Calculated properties

AgBiBr$_{6}$Cs$_{2}$ double perovskite by HSE06 => atomic volume 37.1 Å³ per atom
GaPbS in R-3m by optB88-vdW => atomic volume 26.6 Å³ per atom
MgCd3S4 in C2/m by HSE06 => atomic volume 19.6 Å³ per atom
trigonal Co$_{2}$LaSi$_{2}$Zr in P$\bar{3}$m1 by PBEsol => atomic volume 17.2 Å³ per atom
CsCl-type HK in Pm$\bar{3}$m by AFQMC => atomic volume 18.7 Å³ per atom; vs expt.: HK (Fm-3m): volume 23.15 Å³/atom (diffraction)
tetragonal CaCdMgSi$_{2}$ in I$\bar{4}$m2 by HSE06 => atomic volume 21.4 Å³ per atom
hexagonal ordered Ba$_{0.5}$Ca$_{0.5}$As in P$\bar{6}$m2, uniaxial [1$\bar{1}$00] strain of +2% by HSE06 => atomic volume 31.8 Å³ per atom
α-Ti by PBEsol => atomic volume 16.7 Å³ per atom; vs expt.: volume 17.66 Å³/atom (diffraction)
hexagonal Rn in P6$_{3}$/mmc, pressure: 3 GPa by SCAN+rVV10 => atomic volume 47.5 Å³ per atom
tetragonal HgK$_{2}$Se$_{4}$Sn in I$\bar{4}$2m, +1.5% (001) biaxial strain by PBEsol+D3(BJ) => atomic volume 26.4 Å³ per atom; vs expt.: unstrained HgK2Se4Sn (I-42m): volume 28.27 Å³/atom (diffraction)
Föppl-structure LiO, +2% (11$\bar{2}$0) biaxial strain by r2SCAN => atomic volume 8.2 Å³ per atom; vs expt.: unstrained LiO (P63/mmc): volume 8.47 Å³/atom (diffraction)
orthorhombic BiLi$_{2}$Rb$_{4}$Sb in Amm2, uniaxial [001] strain of +1.5% by r2SCAN => atomic volume 40.8 Å³ per atom
tetragonal AgCuMnS$_{4}$Sb in I$\bar{4}$ by HSE06 => atomic volume 22.8 Å³ per atom
tetragonal Se$_{2}$Te in P4$_{1}$2$_{1}$2 by PET-MAD-S 1.6 (machine-learned potential) => atomic volume 31.1 Å³ per atom
CsKNaH2F in I4mm by LDA => atomic volume 20.5 Å³ per atom
Ta2CN in Cmc21 by PET-OMAD-S (machine-learned potential) => atomic volume 10.9 Å³ per atom